Q: What does PBEsol give for LaF3 in P63/mmc?
A: The average volume per atom is 13 Å3/atom.
In the lab, it shows a volume of 13.70 Å³/atom (diffraction).

Task: estimate the LDA result for GaNbO<sub>4</sub> in Cmmm, orthorhombic.
Answer: average volume per atom 11 Å3/atom
In experiments on GaNbO4 (C2), the volume is 12.59 Å³/atom (diffraction).

Task: estimate the PBEsol result for HfZr2VN4 in Cm (-0.75% uniaxial strain along [100]).
Answer: largest N–ligand distance in the first coordination shell 2.294 angstrom and average Poisson strain 0.206 %

Q: What does BEEF-vdW give for CsMnBr<sub>3</sub> in P6<sub>3</sub>/mmc, hexagonal (remark: not the ground state; doubtful)?
A: The directional harmonic mean hole mass ⟨1/m<sub>h</sub>*⟩⁻¹ is 1.473 mₑ.

Q: What does SCAN+rVV10 give for CrZn in P4/nmm, tetragonal?
A: The density of electronic states g(E) within roughly 0.2 eV on either side of the Fermi level is 0.619 states/eV per atom and the average electron speed at the Fermi level is 3.170 10⁵ m/s.

Task: estimate the r2SCAN result for MgNbCo4Ga2 in P4/mmm (remark: doubtful: two programs disagree under PBEsol).
Answer: extinction coefficient κ (λ = 589 nm) 2.887

Task: estimate the PBEsol result for Ge<sub>2</sub>Sn<sub>3</sub>C<sub>3</sub> in Pm, monoclinic (+1.5% uniaxial strain along [100]).
Answer: density of electronic states g(E) within roughly 0.2 eV on either side of the Fermi level 0.092 states/eV per atom, energy difference ΔE with respect to the unstrained lattice 1.367 meV per atom and axial stress under uniaxial loading (tensile positive) 1.698 GPa

Task: estimate the HSE12s result for MnFe in Cmmm (+2.4% biaxial strain in the (010) plane, other dimensions held).
Answer: density of electronic states g(E) within roughly 0.2 eV on either side of the Fermi level 0.383 states/eV per atom, spin polarization near the Fermi level -55.26 % and largest single-site spin moment (m<sub>max</sub>) 3.814 Bohr magnetons

Q: What does PBEsol give for ordered Rb<sub>0.25</sub>K<sub>0.75</sub>I in Cmmm, orthorhombic?
A: The min. optical phonon freq. at Γ (imag. as negative) is 26.37 cm⁻¹.

Q: What does LDA give for SbGaO<sub>2</sub>S in P4mm, tetragonal?
A: The K<sub>0</sub> is 113 GPa.

Task: estimate the HSE06 result for Ca<sub>4</sub>GeTe<sub>2</sub>S<sub>3</sub> in C2, monoclinic (-1.6% uniaxial strain along [100]).
Answer: largest S–ligand distance in the first coordination shell 3.058 angstrom and average Poisson strain 0.341 %

Task: estimate the HSE06 result for KAg2PCl6 in R3 (+1% biaxial strain in the (0001) plane) (remark: doubtful).
Answer: directional harmonic mean hole mass ⟨1/m<sub>h</sub>*⟩⁻¹ 2.100 mₑ